Compound & Space group & System & Method & Remark & Result & measured \\
\hline
cubic magnesium hafnium fluoride MgHfF$_{6}$ & No. 225 & - & TM & - & volume 15.5 Å³ per atom & - \\
hexagonal InSH & No. 187 & - & WC & - & density of states within about 0.2 eV of the Fermi level 0.309 states/eV per atom; mean Fermi velocity 5.419 10⁵ m/s & - \\
hexagonal CdSe & - & +2.25% [1$\bar{1}$00]/[0001] shear strain & DFT (PBEsol) & without LO-TO splitting & highest zone-center phonon frequency 184 cm⁻¹ & - \\
BaZnSn & P63/mmc & - & hybrid DFT (HSE06) & doubtful: it includes the strain energy of another functional's geometry & formation energy -0.60 eV per atom & - \\
trigonal barium strontium silver phosphide BaSrAg$_{2}$P$_{2}$ & No. 164 & -3.6% (0001) biaxial strain & hybrid DFT (HSE06) & - & theoretical band gap 0.23 eV & - \\
MgCdPt2In2 & P-4m2 & -1% biaxial strain in the (001) plane & rMS-RPBEl & - & density of states within about 0.2 eV of the Fermi level 0.406 states/eV per atom & - \\
Y2Ni2Ga & Immm & -0.75% biaxial strain in the (001) plane & PET-OMat-S (machine-learned potential) & - & lowest optical phonon at the zone centre (negative if imaginary) 119.5 cm⁻¹ & - \\
orthorhombic Hf$_{2}$TiCoV$_{4}$Ge$_{4}$ & No. 38 & - & hybrid DFT (HSE06) & - & theoretical band gap 0.00 eV & - \\
trigonal silver gallium sulfide AgGaS$_{2}$ & No. 156 & - & DD-RSH-CAM & - & theoretical band gap 2.02 eV & AgGaS2 (I-42d): band gap = 2.7 eV (300 K, thermal gap) \\
monoclinic InGa$_{5}$Te$_{3}$Se$_{3}$ & No. 8 & -1% axial strain in the [010] direction & r²SCAN+D3(BJ) & - & longest distance from In to its first shell of neighbours 2.814 Å; mean transverse strain 0.268 % & - \\
triclinic CsPOBrCl$_{3}$ & No. 1 & - & DFT (r2SCAN) & - & lowest optical phonon at the zone centre (negative if imaginary) 33.66 cm⁻¹ & - \\
monoclinic thallium lithium magnesium oxide TlLiMg$_{3}$O$_{4}$ & No. 8 & - & SevenNet-0+D3(BJ) (machine-learned potential) & - & volume 12.8 Å³ per atom & - \\
GeTe2 & P-3m1 & on the lattice of SiTe2 & DFT (LDA) & without LO-TO splitting & highest zone-center phonon frequency 130 cm⁻¹ & - \\
monoclinic InAl$_{3}$N$_{2}$As$_{2}$ & No. 8 & - & MACE-MPA-0 (machine-learned potential) & without LO-TO splitting & highest zone-center phonon frequency 628 cm⁻¹ & - \\
orthorhombic H$_{5}$NCl$_{2}$ & No. 44 & - & DD-r²SCANH & - & theoretical band gap 9.09 eV & - \\
rhombohedral CdInAsS & No. 160 & - & DFT (r2SCAN) & - & hole mass (harmonic mean over directions) 0.119 m_e & - \\
tetragonal EuCuSF & No. 129 & - & hybrid DFT (HSE06) & - & lowest optical phonon at the zone centre (negative if imaginary) 66.32 cm⁻¹ & - \\
Heusler ScCu2In & Fm-3m & - & DFT (PBEsol) & - & volume 15.8 Å³ per atom & volume = 16.09 Å³/atom (diffraction) \\
rhombohedral In$_{7}$P$_{6}$Sb & No. 160 & +3% [1$\bar{1}$00]/[11$\bar{2}$0] shear strain & DFT (PBEsol) & - & lowest optical phonon at the zone centre (negative if imaginary) 24.04 cm⁻¹ & - \\
cubic gallium niobium oxide GaNbO$_{4}$ & No. 216 & - & hybrid DFT (HSE06) & - & Poisson's ratio (Hill average) 0.408; longitudinal speed of sound in a polycrystal 6.922 km/s; transverse speed of sound in a polycrystal 2.730 km/s; elastic Debye temperature 315.8 K & - \\
tetragonal K$_{2}$CaGeO$_{4}$ & No. 82 & - & SevenNet-l3i5 (machine-learned potential) & - & lowest optical phonon at the zone centre (negative if imaginary) 71.29 cm⁻¹ & - \\
uzonite (As$_{4}$S$_{5}$) & - & - & PET-MAD-S 1.6+D3(BJ) (machine-learned potential) & without LO-TO splitting & highest zone-center phonon frequency 366 cm⁻¹ & - \\
tetragonal magnesium cadmium zinc sulfide MgCdZn$_{2}$S$_{4}$ & No. 121 & - & DFT (r2SCAN) & - & lattice constant a 5.550 Å; lattice constant c 11.26 Å; density 3.788 g/cm³; mean distance to the nearest neighbour 2.385 Å; shortest distance from Zn to its first shell of neighbours 2.354 Å; longest distance from Zn to its first shell of neighbours 2.354 Å & - \\
hexagonal tantalum boride TaB$_{4}$ & No. 194 & - & DFT (r2SCAN) & without LO-TO splitting & highest zone-center phonon frequency 946 cm⁻¹ & - \\
tetragonal KBaSeI & No. 123 & - & DFT (PBEsol) & - & static dielectric constant 11.0 & - \\
tetragonal lanthanum platinum zinc nitride La$_{2}$PtZnN & No. 123 & - & DFT (PBEsol) & - & elastic constant C33 169.3 GPa; elastic constant C44 42.63 GPa; Poisson's ratio (Hill average) 0.302; longitudinal speed of sound in a polycrystal 4.207 km/s; transverse speed of sound in a polycrystal 2.240 km/s; elastic Debye temperature 274.4 K & - \\
cubic nickel lanthanum oxide NiLa$_{3}$O & No. 221 & - & hybrid DFT (HSE06) & - & theoretical band gap 0.00 eV & - \\
orthorhombic scandium aluminum nitride Sc$_{2}$AlN$_{3}$ & No. 71 & +1.2% axial strain in the [010] direction & DD-RSH-CAM & - & theoretical band gap 1.80 eV & - \\
hcp Al & P63/mmc & +1.2% shear strain between [1-100] and [0001] & DFT (r2SCAN) & - & density of states within about 0.2 eV of the Fermi level 0.385 states/eV per atom; mean Fermi velocity 15.24 10⁵ m/s; energy relative to the unstrained cell 0.488 meV/atom; shear stress 0.559 GPa & - \\
MgGaAlS2Te2 & P1 & - & hybrid DFT (HSE06) & - & theoretical band gap 2.74 eV & - \\
tetragonal lanthanum bismuth aluminum oxide LaBiAl$_{2}$O$_{6}$ & No. 107 & - & DFT (PBEsol) & - & formation energy -2.77 eV per atom & - \\
tetragonal Mg-Nb-Pd compound Mg$_{2}$NbPd$_{3}$ & No. 123 & - & N12 & - & lowest optical phonon at the zone centre (negative if imaginary) 91.75 cm⁻¹ & - \\